Computed values

Compound, Symmetry, Case, Method, Remark, Result, experimental value
C2N4O4Se3, C2/c, on the lattice of C2N4O4S3, HSE06+D3, -, calculated E_gap 1.95 eV, -
ordered SnS0.5Se1.5, P3m1, -, rev-vdW-DF2, doubtful: it relaxed to a cell whose proportions differ from the given one's by over 8%, electronic density of states near the Fermi level (within about 0.2 eV) 0.465 states/eV per atom, -
Mo1 Ni7, P-6m2, "biaxial ε∥ = +0.5%, (0001) plane", GGA-PBEsol, -, atomic volume 11.0 Å³ per atom, -
Nb1 Se4 Ti1, C2/m, -, SevenNet-0 (machine-learned potential), -, E_f -0.82 eV per atom, -
Bi1 Mg1 Pb2 Sb1, Cmc21, -, GAM, doubtful: it relaxed to a cell whose proportions differ from the given one's by over 8%, lowest zone-center optical phonon frequency (negative if imaginary) 18.25 cm⁻¹, -
B4 Ni2 Ta1, Immm, at 3 GPa, r2SCAN+rVV10, -, electronic density of states near the Fermi level (within about 0.2 eV) 0.365 states/eV per atom, -
ordered Mg0.25Hg0.75S, R3m, "uniaxially strained by +2% along [1-100], zero transverse strain", MACE-MPA-0 (machine-learned potential), -, strain energy Es 2.526 meV per atom; uniaxial stress σ (positive in tension) 1.536 GPa, -
Al2 Cu1 Ni1, P4/mmm, -, GGA-PBEsol, -, ρ_calc 5.962 g cm⁻³; mean nearest-neighbor separation 2.498 Å; a-axis length 2.882 Å; cell parameter along the c axis 5.908 Å; average distance from the Ni site to its 14 nearest neighbors 2.661 Å, -
Gd1 Sn3, Pm-3m, -, HSE12s, not the ground state, atomic volume 26.1 Å³ per atom, volume 25.46 Å³/atom (diffraction)
Cd6 S1 Te5, C2/m, -, GGA-PBEsol, -, E_f -0.28 eV per atom, -
As4 B2 In3 Sb1, Imm2, -2.4% [100] uniaxial strain, r²SCAN, -, calculated E_gap 0.00 eV, -
Mn2 Mo1 N1, R3m, -, r²SCAN, doubtful: it includes the strain energy of another functional's geometry, relative energy vs. the P-6m2 polymorph -70.05 meV per atom, -